DFT results

## L12 PdCu<sub>3</sub> (Pm-3m)
DFT-PBEsol results
unscreened plasma energy averaged over polarisation directions: 7.006 eV
direction-averaged ρλ: 7.978 10⁻¹⁶ Ω m²
isotropic Poisson ratio (VRH): 0.351
polycrystalline longitudinal sound velocity: 5.014 km s⁻¹
polycrystalline shear wave velocity: 2.404 km s⁻¹
Debye temperature from elastic constants: 349.3 K
expt.: PdCu3 (Fm-3m): Debye temperature 323 K (calorimetric, disordered)

## hcp Li (P63/mmc)
RPBE results
unscreened plasma energy averaged over polarisation directions: 6.506 eV
in-plane Drude plasma frequency: 6.375 eV
unscreened plasma frequency along c: 6.761 eV
direction-averaged ρλ: 9.767 10⁻¹⁶ Ω m²
in-plane ρ<sub>0</sub> × λ (⊥ c): 10.04 10⁻¹⁶ Ω m²
ρλ figure of merit for c-axis transport: 9.271 10⁻¹⁶ Ω m²
expt.: Li (Im-3m): plasma energy 6.4 eV (Drude fit to optical data), plasma energy 6.4 eV (by fitting optical data)

## RhAl<sub>3</sub> (Pm-3m)
DFT-PBE results
unscreened plasma energy averaged over polarisation directions: 5.615 eV
direction-averaged ρλ: 12.46 10⁻¹⁶ Ω m²
isotropic Poisson ratio (VRH): 0.351
polycrystalline longitudinal sound velocity: 6.142 km s⁻¹
polycrystalline shear wave velocity: 2.942 km s⁻¹
Debye temperature from elastic constants: 403.5 K

## La<sub>3</sub>TlC (Pm-3m)
DFT-PBEsol results
unscreened plasma energy averaged over polarisation directions: 2.983 eV
direction-averaged ρλ: 21.61 10⁻¹⁶ Ω m²
isotropic Poisson ratio (VRH): 0.249
polycrystalline longitudinal sound velocity: 3.781 km s⁻¹
polycrystalline shear wave velocity: 2.187 km s⁻¹
Debye temperature from elastic constants: 239.4 K

## Ag<sub>2</sub>CuAl (I-4m2)
DFT-PBEsol results
remark: doubtful
unscreened plasma energy averaged over polarisation directions: 8.090 eV
in-plane Drude plasma frequency: 8.431 eV

## L12 Ni<sub>3</sub>Ge
DFT-PBE results
unscreened plasma energy averaged over polarisation directions: 1.712 eV
direction-averaged ρλ: 26.56 10⁻¹⁶ Ω m²
isotropic Poisson ratio (VRH): 0.302
polycrystalline longitudinal sound velocity: 5.806 km s⁻¹
polycrystalline shear wave velocity: 3.089 km s⁻¹
Debye temperature from elastic constants: 455.8 K

## TaNbC (P3m1)
DFT-PBE results
remark: doubtful
unscreened plasma energy averaged over polarisation directions: 3.079 eV
in-plane Drude plasma frequency: 2.951 eV
unscreened plasma frequency along c: 3.319 eV
direction-averaged ρλ: 24.78 10⁻¹⁶ Ω m²
ρλ figure of merit for c-axis transport: 21.49 10⁻¹⁶ Ω m²

## NiCu<sub>2</sub>Ag (P4/mmm)
DFT-PBE results
unscreened plasma energy averaged over polarisation directions: 5.712 eV
in-plane Drude plasma frequency: 5.581 eV
unscreened plasma frequency along c: 5.966 eV
direction-averaged ρλ: 9.294 10⁻¹⁶ Ω m²
in-plane ρ<sub>0</sub> × λ (⊥ c): 9.700 10⁻¹⁶ Ω m²
ρλ figure of merit for c-axis transport: 8.576 10⁻¹⁶ Ω m²

## PtCu3 (Pm-3m), at 5 GPa
DFT-PBE results
unscreened plasma energy averaged over polarisation directions: 6.579 eV
direction-averaged ρλ: 8.934 10⁻¹⁶ Ω m²

## NbWCr<sub>2</sub>N<sub>2</sub> (P4mm)
DFT-PBE results
unscreened plasma energy averaged over polarisation directions: 4.698 eV
in-plane Drude plasma frequency: 5.536 eV
unscreened plasma frequency along c: 2.218 eV
direction-averaged ρλ: 12.94 10⁻¹⁶ Ω m²
in-plane ρ<sub>0</sub> × λ (⊥ c): 9.533 10⁻¹⁶ Ω m²
ρλ figure of merit for c-axis transport: 45.46 10⁻¹⁶ Ω m²

## rock-salt manganese monotelluride (Fm-3m)
DFT-PBE results
remark: not the ground state; doubtful
unscreened plasma energy averaged over polarisation directions: 5.011 eV

## Al3Cu (Pm-3m)
DFT-PBE results
unscreened plasma energy averaged over polarisation directions: 10.52 eV
direction-averaged ρλ: 6.113 10⁻¹⁶ Ω m²

## hcp Cd (P63/mmc)
DFT-PBE results
remark: doubtful
unscreened plasma energy averaged over polarisation directions: 8.266 eV
direction-averaged ρλ: 10.10 10⁻¹⁶ Ω m²
in-plane ρ<sub>0</sub> × λ (⊥ c): 10.10 10⁻¹⁶ Ω m²

## PdNi<sub>3</sub> (Cmmm)
DFT-PBEsol results
unscreened plasma energy averaged over polarisation directions: 6.771 eV
direction-averaged ρλ: 4.486 10⁻¹⁶ Ω m²
isotropic Poisson ratio (VRH): 0.309
polycrystalline longitudinal sound velocity: 5.807 km s⁻¹
polycrystalline shear wave velocity: 3.051 km s⁻¹
Debye temperature from elastic constants: 449.2 K

## MoNb (P4/mmm)
WC results
unscreened plasma energy averaged over polarisation directions: 8.147 eV
in-plane Drude plasma frequency: 8.017 eV
unscreened plasma frequency along c: 8.401 eV
direction-averaged ρλ: 6.104 10⁻¹⁶ Ω m²
in-plane ρ<sub>0</sub> × λ (⊥ c): 6.290 10⁻¹⁶ Ω m²
ρλ figure of merit for c-axis transport: 5.764 10⁻¹⁶ Ω m²

## B2 cobalt monoaluminide (Pm-3m)
DFT-PBEsol results
unscreened plasma energy averaged over polarisation directions: 4.067 eV
direction-averaged ρλ: 16.73 10⁻¹⁶ Ω m²
isotropic Poisson ratio (VRH): 0.246
polycrystalline longitudinal sound velocity: 7.458 km s⁻¹
polycrystalline shear wave velocity: 4.329 km s⁻¹
Debye temperature from elastic constants: 638.4 K
expt.: Debye temperature 630 K (calorimetric, adiabatic low-temperature calorimetry)